First-principles data

## Mo₄Ru₃Al (space group P4/mmm)
DFT-PBEsol results
remark: without LO-TO splitting
maximum zone-center phonon frequency (no LO-TO splitting): 344 cm^-1

## Co₃In₂Ge₂ (space group Immm)
DFT-PBEsol results
remark: without LO-TO splitting
maximum zone-center phonon frequency (no LO-TO splitting): 289 cm^-1

## CdGeP₂ (space group I4̄2d), on the lattice of CdGeAs2
DFT (LDA) results
remark: without LO-TO splitting
maximum zone-center phonon frequency (no LO-TO splitting): 319 cm^-1

## AgBr (space group P4₂/mnm)
DFT-r2SCAN results
remark: without LO-TO splitting
maximum zone-center phonon frequency (no LO-TO splitting): 154 cm^-1
expt.: AgBr (Fm-3m): highest zone-centre phonon = 85 cm⁻¹ (25 K, far-infrared reflection)

## orthorhombic PtSi (space group Pnma), -2% uniaxial strain along [001]
DFT-PBEsol results
remark: without LO-TO splitting
maximum zone-center phonon frequency (no LO-TO splitting): 410 cm^-1

## B19′ NiTi, +3.6% shear strain between [100] and [010]
DFT-PBEsol results
remark: doubtful: it relaxed to a cell whose proportions differ from the given one's by over 8%; without LO-TO splitting
maximum zone-center phonon frequency (no LO-TO splitting): 257 cm^-1

## GaAl₃As₃Bi (space group R3m)
GFN1-xTB (tight binding) results
remark: without LO-TO splitting
maximum zone-center phonon frequency (no LO-TO splitting): 334 cm^-1

## La₂Rh₂Ag (space group P2/m)
DFT-HSE06 results
remark: without LO-TO splitting
maximum zone-center phonon frequency (no LO-TO splitting): 159 cm^-1

## SrN3I (space group P21/m)
DFT-PBEsol results
remark: without LO-TO splitting
maximum zone-center phonon frequency (no LO-TO splitting): 2128 cm^-1

## Tl₃H₂F (space group I4/mmm)
vdW-DF results
remark: without LO-TO splitting
maximum zone-center phonon frequency (no LO-TO splitting): 741 cm^-1

## SnSb2O6 (space group C2/c)
PET-OMAD-S (machine-learned potential) results
remark: without LO-TO splitting
maximum zone-center phonon frequency (no LO-TO splitting): 756 cm^-1

## HgZn3SeTe3 (space group P3m1)
DFT-r2SCAN results
remark: without LO-TO splitting
maximum zone-center phonon frequency (no LO-TO splitting): 216 cm^-1

## K₂SnSe₃ (space group P1̄), -1% biaxial strain in the (001) plane
DFT-PBEsol results
remark: without LO-TO splitting
maximum zone-center phonon frequency (no LO-TO splitting): 261 cm^-1

## KLi₃TiS₄ (space group P4̄3m)
DFT-PBEsol results
remark: without LO-TO splitting
maximum zone-center phonon frequency (no LO-TO splitting): 487 cm^-1

## PdSi (space group P213)
DFT-PBEsol results
remark: without LO-TO splitting
maximum zone-center phonon frequency (no LO-TO splitting): 280 cm^-1

## Ti₆N (space group Cmmm)
DFT-PBEsol results
remark: without LO-TO splitting
maximum zone-center phonon frequency (no LO-TO splitting): 667 cm^-1